crystal  space group  case  method  remark  calculated energy band gap [eV]  measured
zirconium(IV) oxide  I4₁/amd, No. 141  at the lattice parameters of TiO₂  HSE06  -  5.6  unstrained ZrO2 (P21/c): band gap = 5.5 eV
Si₅C₂Ge₃  I4̄m2, No. 119  +1% equibiaxial strain in (001)  PBEsol  -  0.0  -
CuGaO2  P3m1  -  HSEsol  -  0.0  CuGaO2 (phase not stated): optical gap = 3.6 eV (direct absorption edge, at F and L points)
ZrTi₃O₈  P2, No. 3  at a pressure of 5 GPa  HSEsol  -  4.5  -
Ba₂SrSO₆  Fm3̄m, No. 225  -  GW (G0W0@PBE)  -  5.7  -
MgHg2O3  Cmc21  -  r2SCAN+rVV10  -  0.0  -
CdHgSe₂  P3m1, No. 156  -  HSE06  -  0.6  -
Nb3TaO8  C222  at 4 GPa  LAK  -  0.0  -
KLuSeTe  Pmm2, No. 25  -  HSE06@PBE  -  2.5  -
CdZnSe₂  P3m1, No. 156  at the lattice parameters of CdZnS₂  HSE06@PBE  -  1.9  unstrained CdZnSe2 (alloy, F-43m): band gap = 2.1 eV (experimental value quoted from Adachi's 2009 compilation)
CaZnSeTe  R3m, No. 160  -  PBE0@PBE  -  3.0  -
tungsten(IV) telluride  -  atomically thin sheet  r²SCAN  -  1.1  -
ZrGeSiN₄  I2₁2₁2₁, No. 24  -  HSE06@PBE  -  4.0  -
GaAl₂P₃  P3m1, No. 156  at the lattice parameters of GaAl₂As₃  HSE06@PBE  -  2.2  -
B₂SbAs  P4̄m2, No. 115  -  PBE  -  0.8  -
gamma-HAlO₂  Cmc2₁, No. 36  +1.6% equibiaxial strain in (010)  HSE06@PBE  -  7.1  -
ε-indium(II) selenide  -  -3% equibiaxial strain in (0001)  LDA  -  0.7  unstrained InSe (P-6m2): band gap = 1.31 eV (4 K, near-band-edge photoluminescence peak)
Ge5C3  Pm  at 3 GPa  PBEsol  -  0.0  -
InGaS₂  P6₃mc, No. 186  -  r2SCAN+D3(BJ)  -  1.5  -
scandium(III) fluoride  Pnma, No. 62  -  AM05  -  5.7  -
Li₄Br₃Cl  Pm3̄m, No. 221  -  HSE06@PBE  -  6.3  -
SiSn  Iba2, No. 45  -  r²SCAN  -  0.0  -
Co3Fe  Pm-3m  on the lattice of Pt3Fe  r²SCAN  -  0.0  -
Pb₄MoWCr₂O₁₂  I4/mmm, No. 139  -  rSCAN  not the ground state; doubtful  0.0  -
GaAl₂  C2/c, No. 15  at a pressure of 4 GPa  PBE  -  0.0  -
AlIn3As4  P-43m  -  HSE06@PBE  -  0.8  -
Mo₃ReS₈  Pmm2, No. 25  +1.5% [100] uniaxial strain  GFN1-xTB (tight binding)  doubtful: it relaxed to a cell whose proportions differ from the given one's by over 8%  0.0  -
MnAl6  Cmcm  +2.25% biaxial strain in the (001) plane  PBE  -  0.0  unstrained MnAl6 (Cmcm): band gap = 0 eV (metallic, no gap)
ScCu₂GaO₄  P3̄m1, No. 164  +0.8% [0001] uniaxial strain  HSE06  -  2.5  -
LiCl  P63mc  at 4 GPa  GW (G0W0@PBE)  -  9.2  LiCl (NaCl structure, Fm-3m) at ambient pressure: band gap = 9.4 eV
GeSi₃  P4̄m2, No. 115  biaxially strained by +2% in the (100) plane, cell otherwise fixed  HSE06@PBE  -  0.8  -
dilithium oxide  Fm3̄m, No. 225  +1.2% equibiaxial strain in (110)  GW (G0W0@PBE)  -  7.3  unstrained Li2O (Fm-3m): optical gap = 6.6 eV (optical absorption)